DFT results

Within PET-MAD-S 1.6 (machine-learned potential), Cs3HF2 (No. 164) is found to have a bulk modulus B of 18 GPa.
NbSe2 (R-3m) was studied in HSE06+D3(BJ), where its V/N equals 20.4 A^3/atom. When NbSe2 (P-6m2) is measured, the volume is 22.24 Å³/atom (diffraction).
Ti6Nb4CoPd (I4/mmm) (+1% biaxial strain in the (110) plane) was studied in DFT (PBEsol), where its lattice strain Δd/d_0 of the (110) planes equals -1.415 %.
Within DFT (r2SCAN), BiSbF6 (No. 38) is found to have a calculated band gap of 4.84 eV.
Within SCAN+rVV10, Ni3In2Ge (P6/mmm) (on the lattice of Ni3In2Sn) is found to have a magnetic moment per atom of 0.10 μ_B/atom.
SrPtGe3 (No. 107) (+3.6% strain along [001], no Poisson relaxation) was studied in hybrid DFT (HSE06), where its density of states N(E) averaged over approximately E_F ± 0.2 eV equals 0.274 states/eV per atom, its E_strain equals 11.26 meV/atom and its uniaxial stress σ (positive in tension) equals 4.637 GPa.
TaNb3Pt (Cmmm) was studied in r2SCAN+D3(BJ), where its V/N equals 17.1 A^3/atom.
FeAu2Cu (No. 123) was studied in DFT (PBEsol), where its bulk modulus B equals 173 GPa.
AgCuSn (Imm2) was studied in PET-OMat-S (machine-learned potential), where its bulk modulus B equals 77 GPa.
SnSi2C3 (Imm2) was studied in DFT (r2SCAN), where its V/N equals 12.0 A^3/atom.
Within SevenNet-0 (machine-learned potential), Ga2NAs (No. 156) (+0.5% equibiaxial strain in (11-20)) is found to have an E_strain of 0.192 meV/atom and a ⟨σ_∥⟩ (tension positive) of 0.334 GPa.
Within DFT (r2SCAN), Li4CaN2 (No. 141) is found to have a CBM effective mass of 0.33 m_e.
Ta2Fe3Mn (No. 166) was studied in AM05, where its density of states N(E) averaged over approximately E_F ± 0.2 eV equals 1.392 states/eV per atom, its near-E_F spin polarization equals -10.77 % and its maximum local spin moment equals 1.516 μB.
Zn3CoN (No. 123) was studied in DFT-LDA (remark: doubtful: it includes the strain energy of another functional's geometry), where its enthalpy of mixing ΔH_mix from the Pm-3m end members Co4N and Zn4N equals -82.75 meV/atom.
ZnInGaTe2S2 (No. 1) was studied in hybrid DFT (HSE06), where its formation energy per atom equals -0.63 eV/atom.
Cd3ZnSe2Te2 (No. 38) was studied in DFT (PBEsol), where its V/N equals 29.5 A^3/atom.
Within hybrid DFT (HSE06), Na2PbI4 (No. 65) (-1.2% equibiaxial strain in (001)) is found to have a calculated E_g^dir of 3.751 eV.
Mg2SSe (No. 166) (-1% equibiaxial strain in (0001)) was studied in DFT (PBEsol), where its E_strain equals 2.179 meV/atom and its ⟨σ_∥⟩ (tension positive) equals -1.588 GPa.
Within r2SCAN-L, HfNb3C4 (Cmmm) is found to have a calculated band gap of 0.00 eV.
LaPdIn2Si (No. 44) was studied in TM, where its calculated band gap equals 0.00 eV.
CuHg2GaTe2SeS (No. 1) was studied in hybrid DFT (HSE06), where its hole effective mass (harmonic mean over directions) equals 0.166 m_e and its enthalpy of mixing ΔH_mix from the Cm end members CuHg2GaTe3S and CuHg2GaSe3S equals 2.215 meV/atom.
FeB-type LaSi was studied in DFT (PBEsol), where its Θ_D (elastic) equals 312.4 K. In the lab, it shows a Debye temperature of 317 K (ceramic, calorimetric, heat capacity).
Within DFT (r2SCAN), Sr4SeTe3 (No. 65) (remark: without LO-TO splitting) is found to have a top zone-centre optical mode of 159 cm^-1.
Ti3Ni2Ag3 (P-62m) was studied in MACE-MPA-0 (machine-learned potential) (remark: without LO-TO splitting), where its top zone-centre optical mode equals 202 cm^-1.